{"formula": "CaIrO3", "sg": "No. 63", "case": "-0.8% isotropic strain within the (001) plane", "xc": "GGA-PBEsol", "largest O–ligand distance in the first coordination shell [angstrom]": 2.028, "out-of-plane strain ε⊥ for the (001) orientation [%]": 0.465}
{"formula": "BaS2", "sg": "No. 15", "case": "+1% isotropic strain within the (001) plane", "xc": "GGA-PBEsol", "εs": 10.2}
{"formula": "Fe7Ni", "sg": "Im-3m", "case": "+3% uniaxial strain along [110]", "xc": "GGA-PBE", "mass density [g/cm³]": 7.954, "average nearest-neighbor distance [angstrom]": 2.455, "shortest bond length from Fe to its first coordination sphere [angstrom]": 2.455, "largest Fe–ligand distance in the first coordination shell [angstrom]": 2.505, "average transverse strain [%]": -0.705}
{"formula": "RbVBr3", "sg": "No. 194", "xc": "GGA-PBE", "mass density [g/cm³]": 3.872, "average nearest-neighbor distance [angstrom]": 2.872, "lattice parameter a [angstrom]": 7.551, "lattice parameter c [angstrom]": 6.534, "average distance from the Br site to its 2 nearest neighbors [angstrom]": 2.646, "measured": "a = 7.408, c = 6.28 Å (diffraction)"}